monoclinic C<sub>12</sub>H<sub>14</sub>N<sub>4</sub>O<sub>2</sub> (P2<sub>1</sub>/c), at 1.5 GPa
functional: PET-OMat-S+D3(BJ) (machine-learned potential)
volume per atom: 8.2 Å³ per atom
expt.: C12H14N4O2 (P21/c) at ambient pressure: volume 9.33 Å³/atom (288 K, diffraction)

monoclinic Se<sub>2</sub>F (C2/m)
functional: vdW-DF3-opt1
volume per atom: 19.1 Å³ per atom